First-principles data

Formula	Symmetry	System	Method	Remark	Result	expt.
Ag₃Cu	P4/nmm, no. 129	gold-for-silver substitution (Au_Ag) (site 3 of 3), 1 in 24	r²SCAN+SOC	-	near-Fermi-level density of states (DOS, window half-width ≈ 0.4 eV) 0.281 states/eV per atom	-
silver orthothiophosphate	Pmn2₁, no. 31	-	HSE06 hybrid DFT	-	theoretical maximum gap around the Fermi energy 2.208 eV; theoretical gap between the highest occupied and lowest unoccupied levels 2.208 eV	band gap 2.43 eV (powder, diffuse reflectance)
CuNiO₂	C2/m, no. 12	(100) face, 4.8 Å film	HSE06 hybrid DFT	doubtful	theoretical bandgap 2.69 eV	CuNiO2 (phase not stated): band gap 2.4 eV (sol-gel film, grain size 115 nm)
NbCo2Te3	P21/m	sheet, 2 layers	DFT-LDA	doubtful: differences from other cells or methods may come from unequal k-meshes, smearings or other settings	spin polarisation in the vicinity of the Fermi level -42.01 %	-
TlCuF3	I4/mcm	neutral Tl vacancy, 30-atom cell	TM	doubtful: the average over energy may be far from the value at the Fermi level itself, and can even change the other way	near-Fermi-level density of states (DOS, window half-width ≈ 0.4 eV) 0.333 states/eV per atom	-
Mo₂MnV₂Co	C2/m, no. 12	-	r2SCAN meta-GGA	-	volume per atom 12.9 A^3/atom	-
TaPt₃S₄Se₄	P3m1, no. 156	iodine-for-sulfur substitution (I_S) (site 4 of 4), 1 in 12	r²SCAN+D3(BJ)	-	near-Fermi-level density of states (DOS, window half-width ≈ 0.4 eV) 0.200 states/eV per atom	-
La₂Ni₂Ga	Cmmm, no. 65	(100) face, 3.9 Å film	DFT (PBEsol)	-	E_surf 1.12 J m-2	-